DFT results

crystal, space group, case, method, remark, result, lab value
In3BP4, R3m, on the lattice of Ga3BP4, PET-MAD-S 1.6 (machine-learned potential), without LO-TO splitting, highest optical phonon frequency at Γ 844 cm^-1, -
V6Sn2O, P-3m1, -, PBEsol, -, average DOS within approximately ±0.2 eV of the Fermi level 0.656 states/eV per atom; GH 64.91 GPa; polycrystalline Young's modulus (Hill) 173.0 GPa; elastic tensor component C11 232.5 GPa; elastic tensor component C12 130.8 GPa; elastic tensor component C13 124.7 GPa, -
Mg2Hg2ZnS5, R3m, -2.25% biaxial strain in the (11-20) plane, rMGGAC, -, calculated minimum direct band gap 1.535 eV, -
Ba3GeO, Imma, -, HSE06, -, formation energy -1.39 eV per atom, -
Ga2AlB3N2Sb4, Cm, -, HSE06, -, calculated band gap Eg 0.00 eV, -
ordered GaAs0.4Sb0.6, R-3m, on the lattice of In5As2Sb3, HSE12, doubtful: this method may have relaxed the cell to another structure than the given one, average DOS within approximately ±0.2 eV of the Fermi level 0.429 states/eV per atom, -
ordered Hf0.5Zr0.5SeTe, P-3m1, -1% biaxial strain in the (0001) plane, r2SCAN+rVV10, -, average DOS within approximately ±0.2 eV of the Fermi level 0.216 states/eV per atom, -
strontium molybdenum trioxide (SrMoO3), C2/m, -, TPSS, -, average DOS within approximately ±0.4 eV of the Fermi level 0.380 states/eV per atom, -
Sr4PBiO, I4mm, -, r2SCAN+D3(BJ), doubtful, direction-averaged hole mass mh (harmonic mean) 0.361 m₀, -
Hg3SeTe2, I-4m2, -0.75% uniaxial strain along [100], Stillinger-Weber (force field), without LO-TO splitting, highest optical phonon frequency at Γ 203 cm^-1, -
B2 TiRu, Pm-3m, +2.25% shear strain between [001] and [110], PET-OMAD-S (machine-learned potential), -, elastic strain energy 1.891 meV per atom; stress in shear 1.895 GPa, -
Ti2CoAl3, P4/mmm, -, PBEsol, -, volume 14.3 Å^3/atom, -
K2ZnCdSTe2, Cm, -, PBEsol, -, static εr 12.1, -
Al2SeS, P2/m, -, revTPSS, doubtful: it includes the strain energy of another functional's geometry, formation energy -0.71 eV per atom, -
Ag6Ga, C2/m, -, SG4, -, average DOS within approximately ±0.2 eV of the Fermi level 0.281 states/eV per atom, -
NiC2N2SeS, Cm, -, r2SCAN+rVV10, -, a-axis length 10.52 angstrom; unit-cell edge length b 3.688 angstrom; lattice parameter c 6.103 angstrom; mass density 3.195 g cm⁻³; average distance from each atom to its closest neighbor 1.433 angstrom; lattice parameter β (conventional cell) 103.1 degrees, -
Nb6SnBi, Pm-3, -, MACE-MPA-0 (machine-learned potential), -, incompressibility 155 GPa, -
Zr2GeC, R3m, -, HSE06, -, volume 16.4 Å^3/atom, -
TiV5Sb2, P-4m2, -, HSE06, -, volume 15.0 Å^3/atom, -
ordered HgS0.5Te0.5, P3m1, -, r2SCAN, -, volume 30.7 Å^3/atom, -
Mg2LiCuV2O8, Amm2, -, r2SCAN, -, static εr 10.0, -
MgSc2Rh, P4mm, at 6 GPa, HSE06, -, average DOS within approximately ±0.2 eV of the Fermi level 0.338 states/eV per atom; spin polarization P close to the Fermi level 50.38 %; maximum spin magnetic moment on a single atom 0.593 μB, -
Ta4Pt, C2/m, -, PET-OMat-S (machine-learned potential), -, Debye temperature ΘD from the average sound velocity 247.9 K, -
ScTiAu2, P4/mmm, -, r2SCAN+rVV10, -, total magnetic moment per atom 0.37 μ_B/atom, -
HfTa3Pd2Sb6, Fmm2, -, PBEsol, -, incompressibility 136 GPa, -
CuSnSeS2, C2/m, on the lattice of PdSnSeS2, r2SCAN, -, average DOS within approximately ±0.2 eV of the Fermi level 0.445 states/eV per atom, -
Ba3FeBi2O9, P-3m1, +6.75% shear strain between [11-20] and [1-100], r2SCAN+rVV10, -, average DOS within approximately ±0.4 eV of the Fermi level 0.088 states/eV per atom; spin polarization P close to the Fermi level -14.76 %; maximum spin magnetic moment on a single atom 3.817 μB, -
Ta2Mo3, I4/mmm, -, N12, -, volume 16.2 Å^3/atom, -
sulfur(IV) oxide (SO2), Ima2, -, N12, doubtful: it relaxed to a cell whose proportions differ from the given one's by over 8%, volume 29.2 Å^3/atom, "SO2 (Aea2): volume 18.45 Å³/atom (143 K, diffraction)"
Ra2LaFeO6, Fm-3m, -, r2SCAN, not the ground state, total magnetic moment per atom 0.30 μ_B/atom, -
ordered In0.25Al0.75P0.75As0.25, P3m1, -, HSE06, -, lowest optical phonon frequency at Γ (imaginary shown as negative) 58.90 cm^-1, -
Ga2AlPAs2, P3m1, -, v2-sregTM, -, direction-averaged hole mass mh (harmonic mean) 0.188 m₀, -